Simulation summary

At the AM05 level, MoW (Cmmm) shows a calculated band gap of 0.00 eV.

At the DFT-LDA level, Ba₈NBi₄F (C2/m) (-0.5% axial strain in the [001] direction) shows a calculated band gap of 0.26 eV.

At the rev-vdW-DF2 level, ZnSn₃O₄ (Cm) shows a calculated band gap of 1.18 eV.

At the rev-vdW-DF2 level, GaAlPBi (Pmm2) shows a calculated band gap of 0.00 eV.

According to HSE06@PBE, SrCaF₄ (R3̄m) has a calculated band gap of 9.12 eV.

At the HSE03 level, CuBiF4 (R-3m) shows a calculated band gap of 2.35 eV.

According to GGA-PBE, Al₂GaMn₂Ge (P4mm) ((001) biaxial strain, ε = -1.6%) has a calculated band gap of 0.00 eV.

According to GGA-PBEsol, FeB-type YPt (Pnma) (-1.2% uniaxial strain along [001]) has a calculated band gap of 0.00 eV.

At the r2SCAN meta-GGA level, 1H-CaAlSi (P-6m2) (+1% biaxial strain in the (0001) plane) shows a calculated band gap of 0.00 eV. As measured, unstrained CaAlSi (P-6m2) has a band gap of 0 eV (a metal, no gap).

At the DFT-LDA level, Sn₃Si₃P₈ (P6̄) (at p = 2 GPa) shows a calculated band gap of 0.00 eV.

At the rev-vdW-DF2 level, CdPbSe2 (P4mm) (at 4 GPa) shows a calculated band gap of 0.00 eV.

At the r2SCAN+rVV10 level, h-BN (P6₃/mmc) shows a calculated band gap of 4.13 eV. In experiments on it, the band gap is 6.08 eV (hexagonal layered, two-photon excitation spectroscopy).